Calculations on LaSI [Pbca] with r2SCAN+rVV10 yield a volume per atom of 31.8 A^3/atom.
With r²SCAN, we obtain for Bi2Pt3Se6 [P3m1] a volume per atom of 25.4 A^3/atom.
With PBE, we obtain for Ba2SnBi2 [Imm2] a volume per atom of 38.9 A^3/atom.
With HSE06, we obtain for BaZn2N2 [I4/mcm] a volume per atom of 17.5 A^3/atom.
Calculations on ScZrBeAl3 [R-3m] with PBEsol yield a volume per atom of 16.4 A^3/atom.
Calculations on Ba2Mg2SeS3 [C2/m] with r2SCAN+rVV10 yield a volume per atom of 26.9 A^3/atom.
With r²SCAN, we obtain for CsRbLiBiO4 [Cmc21] a volume per atom of 20.5 A^3/atom.
Calculations on Ag4PbSeI4 [P3m1] with r²SCAN yield a volume per atom of 33.3 A^3/atom.
Calculations on LaScIr2 [Fm-3m] with r²SCAN yield a volume per atom of 19.9 A^3/atom.
Calculations on Li2Ti8O17 [C2/m] with r2SCAN+rVV10 yield a volume per atom of 12.7 A^3/atom.
Calculations on CoSb2O3Br2 [P-1] with r2SCAN+rVV10 yield a volume per atom of 20.2 A^3/atom.
Calculations on RbBiS2 [P21/c] with r2SCAN+rVV10 yield a volume per atom of 31.3 A^3/atom.
Calculations on InNbS2 [P-6m2] with r²SCAN yield a volume per atom of 20.8 A^3/atom.
Calculations on MgTa2C3 [Immm] with r²SCAN yield a volume per atom of 11.2 A^3/atom.
Calculations on CaBiO2Br [Cmcm] with HSE06 yield a volume per atom of 20.0 A^3/atom.
With r²SCAN, we obtain for Ti3WC4 [P4/mmm] a volume per atom of 10.1 A^3/atom.
Calculations on LiCuSb2S4 [P21/m] with r2SCAN+rVV10 yield a volume per atom of 21.2 A^3/atom.
With r²SCAN, we obtain for LiNbPd2 [Fm-3m] a volume per atom of 15.2 A^3/atom.
With HSE06, we obtain for NaMgSb [P4/nmm] a volume per atom of 27.5 A^3/atom. When it is measured, the volume is 27.57 Å³/atom (diffraction).
With optB86b-vdW, we obtain for InSbBr6 [C2] a volume per atom of 32.5 A^3/atom.
Calculations on TaBr2F [C2/m] with rev-vdW-DF2 yield a volume per atom of 23.6 A^3/atom.
With rev-vdW-DF2, we obtain for SnIBr [P21/c] a volume per atom of 34.8 A^3/atom.
With r²SCAN, we obtain for MgSi2O5 [Ccc2] a volume per atom of 14.4 A^3/atom.
Calculations on Li2BaGe2 [I4/mmm] with r2SCAN+rVV10 yield a volume per atom of 22.7 A^3/atom.
Calculations on Na2HgPb [Cmcm] with r2SCAN+rVV10 yield a volume per atom of 27.9 A^3/atom.
With vdW-DF-cx, we obtain for Tl2ZnSe2S2 [C2] a volume per atom of 25.8 A^3/atom.
With r2SCAN+rVV10, we obtain for B8 BeTe a volume per atom of 19.2 A^3/atom.
Calculations on CaGa2Se2S2 [Cccm] with r²SCAN yield a volume per atom of 23.9 A^3/atom.
Calculations on K2MgSnI6 [P312] with r2SCAN+rVV10 yield a volume per atom of 43.6 A^3/atom.
Calculations on Zn(HSO4)2 [P21/c] with r²SCAN yield a volume per atom of 11.2 A^3/atom.
Calculations on Ba6CdSn3Nb2O18 [P-3m1] with r²SCAN yield a volume per atom of 14.3 A^3/atom.
With r2SCAN+rVV10, we obtain for NaAc2Cu3O6 [C2/m] a volume per atom of 13.6 A^3/atom.